First-principles data

Q: What does PET-MAD-S 1.6+D3(BJ) (machine-learned potential) give for Mg2Al2S2Se3 (#164) (remark: without LO-TO splitting)?
A: The highest-frequency Γ mode without LO–TO splitting is 551 1/cm.

Task: estimate the r2SCAN result for HgO2 (#205) (at 5 GPa) (remark: without LO-TO splitting).
Answer: highest-frequency Γ mode without LO–TO splitting 835 1/cm

Task: estimate the PBEsol result for Lu2HfO5 (#63).
Answer: transverse elastic wave velocity in the polycrystal 2.568 km/s and ΘD (elastic) 350.8 K

Task: estimate the vdW-DF2 result for ordered Ga0.5Al0.5BSb2 (#38).
Answer: average volume per atom 25.8 Å^3/atom

Task: estimate the HSE06 result for Pd2InF8 (#12) (+0.5% uniaxial strain along [010]).
Answer: average volume per atom 14.3 Å^3/atom

Q: What does HSE06+D3 give for HfTeS4 (#12)?
A: The average volume per atom is 23.9 Å^3/atom.

Q: What does TM give for Cu2Sb-type MnAlGe (at 20 GPa)?
A: The N(E) within ~0.2 eV of EF is 0.350 states/eV per atom, the spin polarisation of the electronic states near the Fermi level is -7.56 % and the largest local spin magnetic moment μ_spin is 1.965 Bohr magnetons.
In experiments on MnAlGe (Cu2Sb type, P4/nmm) at ambient pressure, the ordered moment is 1.7 μB (for Mn, M(I) site).

Task: estimate the r2SCAN result for Zr3WSi2 (#42).
Answer: crystal density 8.008 g/cm3, nearest-neighbor distance averaged over all atoms 2.685 Å, unit-cell edge length a 5.214 Å, cell parameter along the b axis 8.861 Å, lattice parameter c 9.222 Å and average Zr-site bond length (15 nearest neighbors) 3.123 Å

Task: estimate the r2SCAN result for fluorite-type LuH2 (#225).
Answer: N(E) within ~0.4 eV of EF 0.181 states/eV per atom, direction-averaged Drude plasma frequency 5.279 eV and bulk resistivity × MFP, directional mean 13.88 10⁻¹⁶ Ω m²

Task: estimate the HSE06+D3(BJ) result for SiS2 (#137).
Answer: maximum phonon frequency at Γ (simulation cell) 671.7 1/cm

Q: What does HSE06+D3(BJ) give for V3S2Se3Te (#8)?
A: The theoretical electronic band gap is 0.48 eV.

Q: What does r2SCAN give for BaSr3CaTe5 (Cm) (remark: doubtful)?
A: The electron effective mass m* is 0.37 mₑ.

Q: What does PBEsol give for In3Ga2P5 (R3m)?
A: The ΔHf is -0.26 eV atom⁻¹.

Task: estimate the HSEsol result for GaSb (#205).
Answer: theoretical electronic band gap 0.00 eV
As measured, GaSb (zincblende, F-43m) has a band gap of 0.73 eV (300 K).

Q: What does PBEsol give for YPt5Te (#123)?
A: The elastic constant C33 is 217.0 GPa, the elastic constant C44 is 39.32 GPa, the VRH Poisson's ratio is 0.382, the polycrystalline longitudinal sound velocity is 3.856 km/s, the transverse elastic wave velocity in the polycrystal is 1.686 km/s and the ΘD (elastic) is 216.2 K.

Q: What does r2SCAN give for w-BN (-2.4% uniaxial strain along [11-20])?
A: The strain energy per atom is 10.94 meV atom⁻¹ and the uniaxial stress (+ tensile, − compressive) is -24.66 GPa.

Task: estimate the r2SCAN+SOC result for CaLaZnCu (#156).
Answer: average volume per atom 26.2 Å^3/atom

Task: estimate the PBEsol result for AlGaTe5 (#82).
Answer: bulk modulus 22 GPa

Q: What does PBEsol give for In2SiO (I-42d)?
A: The lowest zone-center optical phonon frequency (negative if imaginary) is 54.48 1/cm.

Q: What does HSE06 give for ordered PbS0.5Se0.5 (#122)?
A: The theoretical smallest direct gap is 1.160 eV.
Experimentally, PbS0.5Se0.5 (alloy, Fm-3m) has a band gap of 0.33 eV (300 K).

Task: estimate the LDA result for hexagonal YSi2.
Answer: ΔHf -0.62 eV atom⁻¹

Task: estimate the HSE06 result for BaHfN2 (#129).
Answer: theoretical electronic band gap 2.30 eV
Experimentally, BaHfN2 (P4/nmm) has a band gap of 2.17 eV (polycrystal, optical absorption edge).

Q: What does MACE-MPA-0 (machine-learned potential) give for ordered NbAs0.125P0.875 (#35) (+0.8% biaxial strain in the (010) plane)?
A: The strain energy per atom is 2.071 meV atom⁻¹ and the average in-plane normal stress (+ tensile, − compressive) is 2.608 GPa.

Q: What does HSE06 give for Cd2PbS3 (#186) (remark: without LO-TO splitting)?
A: The highest-frequency Γ mode without LO–TO splitting is 295 1/cm.